ilmenite NiTiO3 (No. 148) by DFT (PBEsol) (remark: not the ground state) => average volume per atom 9.8 Å³/atom [observed: volume = 10.11 Å³/atom (diffraction)]